Q: What does PBEsol give for the (110) surface of gamma-CuI (space group F-43m) (18.9 Å film)?
A: The electron affinity is 3.26 eV.
When CuI (F-43m) is measured, the electron affinity is 3 eV.

Task: estimate the WC result for awaruite (Ni$_3$Fe).
Answer: mean density of states in a window of roughly ±0.2 eV centred on E$_F$ 0.759 states/eV per atom, spin polarisation near the Fermi level -59.51 % and maximum spin magnetic moment on a single atom 2.889 Bohr magnetons
In experiments on it, the ordered moment is 3.1 μB (single crystal, for Fe, 300 K, atomically ordered, neutron scattering).

Task: estimate the PBE+D3(BJ) result for selenium-site arsenic in orthorhombic ordered Cd$_{0.5}$Zn$_{0.5}$Se$_{0.5}$Te$_{0.5}$ (space group Pmm2, #25) (1-in-8 replacement) (remark: doubtful).
Answer: M$_{tot}$ per cell 0.146 Bohr magnetons and maximum spin magnetic moment on a single atom 0.039 Bohr magnetons

Task: estimate the LAK result for Ga substituting for Sc (site 1 of 2) in Sc2InAlN4 (space group I-4m2) (1 in 8).
Answer: computed widest DOS gap near the Fermi level E$_F$ 2.151 eV and computed HOMO-LUMO energy gap ΔE$_{HL}$ 2.151 eV

Q: What does r2SCAN give for a neutral B interstitial in B20 PtAl (space group P213) (32-atom cell)?
A: The mean density of states in a window of roughly ±0.4 eV centred on E$_F$ is 0.178 states/eV per atom.

Task: estimate the PBE result for Co2B (space group I4/mcm).
Answer: mean density of states in a window of roughly ±0.4 eV centred on E$_F$ 1.036 states/eV per atom, spin polarisation near the Fermi level -51.54 % and maximum spin magnetic moment on a single atom 1.099 Bohr magnetons
When it is measured, the ordered moment is 0.76 μB (tetragonal I4/mcm, for Co, magnetization).

Q: What does BLYP give for the (110) facet of zinc-blende aluminum nitride (film thickness 9.3 Å)?
A: The electron affinity is 2.49 eV.
In experiments on AlN (wurtzite, P63mc), the electron affinity is 1.9 eV (298 K).

Q: What does PBEsol give for the (010) surface of TaNbAs2 (space group Imm2) (3.4 Å film)?
A: The surface energy per unit area is 1.98 J m-2.

Task: estimate the MACE-MPA-0+D3(BJ) (machine-learned potential) result for AlScSe3 (space group P3m1, No. 156).
Answer: atomic volume 24.1 Å^3/atom

Q: What does PET-MAD-S 1.6 (machine-learned potential) give for GeSi5 (space group P21/m)?
A: The atomic volume is 20.6 Å^3/atom.

Q: What does PBE give for trigonal ordered Ga$_{0.5}$Al$_{0.5}$As$_{0.5}$Sb$_{0.5}$ (space group P3m1, #156)?
A: The enthalpy of formation is -0.26 eV/atom.

Task: estimate the PBE result for an ultrathin sheet of orthorhombic ordered W$_{0.5}$Mo$_{0.5}$Te$_2$ (space group Pmn2$_1$, #31) (4-layer).
Answer: mean density of states in a window of roughly ±0.2 eV centred on E$_F$ 0.255 states/eV per atom

Task: estimate the vdW-DF-cx result for the (10$\bar{1}$0) facet of hexagonal titanium carbide (space group P6$_3$/mmc, #194) (film thickness 12.4 Å).
Answer: mean density of states in a window of roughly ±0.2 eV centred on E$_F$ 0.140 states/eV per atom

Task: estimate the PET-OMat-S (machine-learned potential) result for MoGeSi (space group Pmn21) (remark: without LO-TO splitting).
Answer: highest-frequency Γ mode without LO–TO splitting 385 cm^-1

Q: What does PBEsol give for sulfur-site bromine in a sheet of germanium monosulfide (1-in-16 replacement) (remark: doubtful)?
A: The M$_{tot}$ per cell is 0.497 Bohr magnetons and the maximum spin magnetic moment on a single atom is 0.052 Bohr magnetons.

Task: estimate the LDA result for aluminum-site gallium (next to 3 Al and 8 Cu) in η2-AlCu (space group C2/m, #12) (dopant: Ga, 10%).
Answer: lattice constant a 11.87 Å, lattice parameter b 4.011 Å, c-axis length 6.786 Å, ⟨d$_{NN}$⟩ (dopant site, 11-fold coordination) 2.643 Å and per-atom volume change ΔV/V$_0$ -0.013 %

Q: What does PBE+D3 give for an ultrathin sheet of gallium(II) sulfide?
A: The IP is 6.33 eV.

Task: estimate the r2SCAN result for the (11$\bar{2}$0) facet of α-lithium aluminate (space group R$\bar{3}$m, #166) (film thickness 8.4 Å).
Answer: IP 6.09 eV

Q: What does HSE06@PBE give for the (100) surface of rutile MgF2 (space group P42/mnm) (6.9 Å film)?
A: The electron affinity is 2.62 eV.

Task: estimate the PET-MAD-S 1.6 (machine-learned potential) result for cubic ordered Ta$_{0.5}$Nb$_{0.5}$ (space group Pm$\bar{3}$m, #221).
Answer: Hill shear modulus 26.08 GPa, VRH Young's modulus 73.00 GPa and mixing enthalpy (reference states: Nb and Ta, both in space group Im$\bar{3}$m) -6.245 meV atom⁻¹

Task: estimate the PBE+D3(BJ) result for monoclinic ordered Mg$_3$PSb$_{0.5}$As$_{0.5}$ (space group C2/m, #12).
Answer: atomic volume 22.9 Å^3/atom

Task: estimate the PBE result for a thin film exposing the (100) face of InGa$_2$P$_2$As (slab thickness of about 8 Å, indexed in the ordered cell, As atoms nearest the surface replaced with Sb).
Answer: computed band gap E$_g$ 1.16 eV

Task: estimate the WC result for TiPdSi2 (space group Pmn21) (remark: doubtful: it includes the strain energy of another functional's geometry).
Answer: enthalpy of formation -0.58 eV/atom

Q: What does PBE give for the (11$\bar{2}$0) facet of delafossite PtCoO$_2$ (film thickness 5.7 Å)?
A: The average nearest-neighbour interatomic distance is 1.897 Å, the distance between the top and bottom atomic planes of the slab is 4.258 Å and the shortest nearest-neighbor distance is 1.859 Å.

Q: What does LDA give for a sheet of Hf2TaS2Se4 (space group Cm) (1 layer)?
A: The mean density of states in a window of roughly ±0.2 eV centred on E$_F$ is 0.319 states/eV per atom.

Q: What does PBE give for the (010) facet of orthorhombic bismuth selenoiodide (space group Pnma, #62) (film thickness 8.4 Å)?
A: The electron affinity is 3.82 eV.
Experimentally, BiSeI (Pnma) has an electron affinity of 4.1 eV (film, UPS ionisation energy minus the measured optical gap).

Q: What does WC give for the (0001) facet of hexagonal close-packed yttrium (film thickness 16.7 Å)?
A: The computed band gap E$_g$ is 0.00 eV.
When bulk Y (α, P63/mmc) is measured, the band gap is 0 eV (a metal, no gap).

Q: What does HSE06@PBE give for Mg substituting for Cd in zinc-blende CdS (space group F-43m) (1 in 16)?
A: The computed widest DOS gap near the Fermi level E$_F$ is 2.153 eV and the computed HOMO-LUMO energy gap ΔE$_{HL}$ is 2.153 eV.
Experimentally, undoped CdS (sphalerite, F-43m) has a band gap of 2.42 eV (298 K).

Task: estimate the PBE result for the (001) facet of cubic MoGe (space group P2$_1$3, #198) (film thickness 9.9 Å).
Answer: mean density of states in a window of roughly ±0.2 eV centred on E$_F$ 0.690 states/eV per atom

Q: What does PBEsol give for cobalt-site aluminum in rhombohedral CoCu (space group R$\bar{3}$m, #166) (dopant: Al, 6.25%)?
A: The mean density of states in a window of roughly ±0.4 eV centred on E$_F$ is 0.954 states/eV per atom, the spin polarisation near the Fermi level is -61.15 %, the M$_{tot}$ per cell is 22.35 Bohr magnetons and the maximum spin magnetic moment on a single atom is 1.544 Bohr magnetons.

Q: What does PBE0 give for tetragonal ordered Ba$_{0.5}$Sr$_{0.5}$Hf$_{0.5}$Ti$_{0.5}$O$_3$ (space group I$\bar{4}$, #82) (remark: doubtful: it includes the strain energy of another functional's geometry)?
A: The excess enthalpy over a mechanical mixture of I$\bar{4}$2m BaSrHf$_2$O$_6$ and I$\bar{4}$2m BaSrTi$_2$O$_6$ is 3.296 meV atom⁻¹.

Task: estimate the SevenNet-l3i5+D3(BJ) (machine-learned potential) result for monoclinic InScTe$_3$ (space group Cm, #8) (remark: without LO-TO splitting).
Answer: highest-frequency Γ mode without LO–TO splitting 230 cm^-1